| crystal | symmetry | theory | remark | V/N [Å³ per atom] | lab value |
|---|---|---|---|---|---|
| TiTaMo4 | Cmmm | PET-OMat-S (machine-learned potential) | - | 16.2 | - |
| Hf2TiOs | P4/mmm | PBEsol | - | 18.0 | - |
| Na3Ba2CaSb2Bi | Amm2 | r2SCAN | - | 33.6 | - |
| K2S2O5 | P21/m | SevenNet-l3i5 (machine-learned potential) | - | 18.7 | volume = 17.50 Å³/atom (diffraction) |
| EuCoO3 perovskite | - | CHGNet 0.3.0 (machine-learned potential) | - | 11.4 | - |
| YScIr6B | F-43m | HSE06 | - | 14.6 | - |
| Ti3VO8 | C222 | r2SCAN | - | 11.3 | - |
| Cu2In | Cmcm | r2SCAN | - | 15.0 | - |
| Sr3InAlSi2 | Imm2 | PBEsol | - | 28.0 | - |
| BaMnN3 | Cmcm | r2SCAN | - | 14.6 | - |
| SmBiO2Br2 | P4mm | r2SCAN | - | 21.2 | - |
| Ba4Sb3As | P1 | PBEsol | - | 36.7 | - |
| Rb2RuCl5Br | I4mm | PBEsol | - | 27.1 | - |
| K2SbBr5 | C2 | r2SCAN | - | 42.9 | - |
| Zr3PAs | Cmcm | HSE06 | - | 20.0 | - |
| Sr2Mg2ZnCu3Si4 | Cm | PET-OMat-S (machine-learned potential) | - | 18.9 | - |
| YCoSn | Pnma | PBEsol | - | 19.5 | - |
| Cu5Al4 | I4/mmm | r2SCAN | - | 12.9 | - |
| Cd2HgSSe2 | P3m1 | r2SCAN | - | 27.9 | - |
| Y4Ir2Pd | R-3m | r2SCAN | - | 22.8 | - |
| CrMoFe8Rh2 | P-4m2 | PBEsol | doubtful | 11.6 | - |
| VMoSi4 | Cmme | PET-OMat-S (machine-learned potential) | - | 13.3 | - |
| Cs2ThI6 | P-3m1 | HSE06 | - | 51.1 | - |
| MoPtNi2 | I-4m2 | r2SCAN+rVV10 | - | 12.7 | - |
| TiTeSe4O12 | P-1 | PBEsol | - | 15.1 | - |
| Ta2Nb | P-3m1 | SCAN | - | 17.7 | - |
| Cu2CoRhAl7 | C2 | PBEsol | - | 13.7 | - |
| Ti2TaWAl8 | Pm | PBEsol | - | 15.4 | - |
| Zr6ZnBiSb | P-6 | PET-OMAD-S (machine-learned potential) | - | 21.7 | - |
| WHfS4 | C2/m | BEEF-vdW | - | 21.6 | - |
| CoPt4Cu3 | P1 | MACE-MPA-0 (machine-learned potential) | - | 13.8 | - |
| InAlSb2 | P-4m2 | PBEsol | - | 31.8 | - |